First-principles data

Crystal  Symmetry  Case  Theory  Remark  Result  expt.
PtSTe  P3m1  Sb_{S}, 11.1% Sb  PBE+D3(BJ)  doubtful  electronic DOS in a window of about ±0.4 eV centered on the Fermi energy 0.284 states/eV per atom  -
Br2GaNiS2  Pmm2  V_{S}⁰ (site 2 of 2), 24-atom cell  rVV10  -  electronic DOS in a window of about ±0.4 eV centered on the Fermi energy 0.371 states/eV per atom; spin polarisation in the vicinity of the Fermi level 36.13 %; cell spin magnetic moment 2.244 μB; largest single-site spin moment (m_max) 0.467 μB  -
Ca5Sr  C2/m  -  GGA-PBE  -  electronic DOS in a window of about ±0.4 eV centered on the Fermi energy 1.218 states/eV per atom  -
As2BaOTi2  P4/mmm  Mn_{Ti}, 1 in 8  GGA-PBEsol  -  electronic DOS in a window of about ±0.4 eV centered on the Fermi energy 0.587 states/eV per atom; spin polarisation in the vicinity of the Fermi level -4.52 %; cell spin magnetic moment 1.532 μB; largest single-site spin moment (m_max) 2.751 μB  -
TaNiSi  F-43m  -  GGA-PBE  -  electronic DOS in a window of about ±0.4 eV centered on the Fermi energy 0.673 states/eV per atom  -
CHf2N3Zr2  R-3m  Ta_{Zr}, 1 in 8  r²SCAN  -  electronic DOS in a window of about ±0.4 eV centered on the Fermi energy 0.266 states/eV per atom  -
ordered WGe0.75Si1.25  Amm2  Sn_{Ge} (site 2 of 3), 1 in 6  DFT-LDA  -  electronic DOS in a window of about ±0.4 eV centered on the Fermi energy 0.194 states/eV per atom  -
NbS2Te2W  P-6m2  P_{S}, 25% P  DFT-LDA  -  electronic DOS in a window of about ±0.4 eV centered on the Fermi energy 0.672 states/eV per atom  -
Al6CoRu3  P3m1  Co_{i}⁰, 30-atom cell  GGA-PBEsol  -  electronic DOS in a window of about ±0.4 eV centered on the Fermi energy 0.551 states/eV per atom  -
Hf2Si2PI  P4mm  neutral Hf vacancy (next to 4 I and 4 Si), 24-atom cell  GGA-PBEsol  -  electronic DOS in a window of about ±0.4 eV centered on the Fermi energy 0.323 states/eV per atom  -
CoIr3Si4  Pm  -  PBE+rVV10L  -  electronic DOS in a window of about ±0.4 eV centered on the Fermi energy 0.384 states/eV per atom; mixing enthalpy with respect to Pnma IrSi and Pnma CoSi 7.077 meV per atom  -
ScNi3  Pm-3m  Co substituting for Ni, 8.33% Co  GGA-PBEsol  -  electronic DOS in a window of about ±0.4 eV centered on the Fermi energy 0.959 states/eV per atom; spin polarisation in the vicinity of the Fermi level -34.76 %; cell spin magnetic moment 2.959 μB; largest single-site spin moment (m_max) 1.164 μB  -
NiPtPdAu  Cm  -  GGA-PBEsol  doubtful: the average over energy may be far from the value at the Fermi level itself, and can even change the other way  electronic DOS in a window of about ±0.4 eV centered on the Fermi energy 1.321 states/eV per atom; spin polarisation in the vicinity of the Fermi level -45.26 %  -
AlB2-type chromium diboride  -  -  RPBE  -  electronic DOS in a window of about ±0.4 eV centered on the Fermi energy 0.718 states/eV per atom; spin polarisation in the vicinity of the Fermi level 47.17 %; largest single-site spin moment (m_max) 1.037 μB  ordered moment = 0.5 μB (for Cr, in a cycloidal order, by neutron scattering, on a very thin sample)
Hf3ZrN4  Pm-3m  Mo substituting for Zr, 1 in 4  GGA-PBE  -  electronic DOS in a window of about ±0.4 eV centered on the Fermi energy 0.318 states/eV per atom  -
AsHg2I  R3m  -  DFT-LDA  -  electronic DOS in a window of about ±0.4 eV centered on the Fermi energy 0.113 states/eV per atom  -